With optB88-vdW, we obtain for ordered WSe0.25S1.75 (Cm) (-3% (100) biaxial strain, out-of-plane dimension fixed) a hole mass (harmonic mean over directions) of 0.809 m_e.
With rigid-ion Morse (force field), we obtain for MgZnO2 (R-3m) (+0.8% biaxial strain in the (0001) plane) a lowest optical phonon at the zone centre (negative if imaginary) of 189.7 cm⁻¹.
With PBEsol, we obtain for Na4BN2Cl (P4/mmm) a computed smallest direct gap of 1.184 eV.
With GFN1-xTB (tight binding), we obtain for ordered Sn0.2Si0.8C (R3m) (applied [1-100]–[0001] shear of +1.5%) a computed band gap of 1.8 eV.
With PET-OMat-S (machine-learned potential), we obtain for Pb2BiTaO6 (Amm2) (biaxially strained by -1.5% in the (001) plane) a volume of 18 Å³ per atom.
With HSE06@PBE, we obtain for BiSbSe2I2 (Pmn2_1) (biaxially strained by -2.25% in the (010) plane) a computed smallest direct gap of 2.017 eV.
Calculations on ordered AgGa0.5Al0.5O2 (P-6m2) (biaxially strained by -0.8% in the (10-10) plane) with PET-OMat-S (machine-learned potential) yield an energy relative to the unstrained cell of 1.743 meV/atom and a mean in-plane stress, positive in tension of -2.950 GPa.
With PBE, we obtain for HfTaNbC3 (P3m1) a density of states within about 0.4 eV of the Fermi level of 0.288 states/eV per atom.
Calculations on lithium orthotitanate (Cmcm) (uniaxially strained by +0.5% along [001]) with PBE+U (remark: doubtful) yield a hole mass (harmonic mean over directions) of 2.071 m_e.
With PBE, we obtain for 4H-Cu (P63/mmc) a lowest optical phonon at the zone centre (negative if imaginary) of 72.41 cm⁻¹.
Calculations on PtAg2H2 (Immm) (uniaxially strained by +1.5% along [010]) with PET-MAD-S 1.6 (machine-learned potential) yield a volume of 12 Å³ per atom.
With PBE+D3(BJ), we obtain for TiSnS2Se2 (P3m1) (-2% biaxial strain in the (0001) plane) an energy relative to the unstrained cell of 8.013 meV/atom and a mean in-plane stress, positive in tension of -2.842 GPa.
Calculations on HfCrCN (P3m1) with PBEsol yield a volume of 10 Å³ per atom.
Calculations on HfTi2VO8 (P2) (under uniaxial strain of +2% in the [010] direction, other dimensions fixed) with LDA yield a net magnetic moment of 0.1 μB per atom.
With MACE-MPA-0 (machine-learned potential), we obtain for Sr2CaWO6 (Pmmn) an energy relative to the P21/c structure of 70.95 meV/atom.
With r2SCAN, we obtain for palladium(II) selenide (Fm-3m) a volume of 18 Å³ per atom. In experiments on PdSe (P42/mbc), the volume is 19.50 Å³/atom (153 K, diffraction).
With PBEsol, we obtain for Sc3InGa2N6 (P3m1) (remark: without LO-TO splitting) a highest zone-center phonon frequency of 654 cm⁻¹.
With PBE, we obtain for RuV2WO10 (Pmn2_1) (+3% (001) biaxial strain, out-of-plane dimension fixed) an energy relative to the unstrained cell of 17.36 meV/atom and a mean in-plane stress, positive in tension of 5.289 GPa.
Calculations on NbZrTa2Si8 (Amm2) with MACE-MPA-0 (machine-learned potential) yield a lowest optical phonon at the zone centre (negative if imaginary) of 92.50 cm⁻¹.
With PBE+D3, we obtain for ordered GaSe0.25S0.75 (P3m1) a hole mass (harmonic mean over directions) of 0.346 m_e.
With PBE+U, we obtain for RbVRe2O8 (P-3m1) a volume of 19 Å³ per atom.
With PBEsol, we obtain for a nanosheet of SnVS2Se2 a work function of 5.6 eV.
Calculations on HfPd5 (F-43m) with PBE yield a formation energy of -0.4 eV per atom.
With LDA, we obtain for ordered Si0.5Ge0.5 (R-3m) a computed band gap of 0.3 eV. In the lab, Si0.5Ge0.5 (alloy, amorphous) shows an optical gap of 1.43 eV (film, hydrogenated a-Si,Ge:H, about 50 at.% Ge, magnetron sputtered, Tauc plot).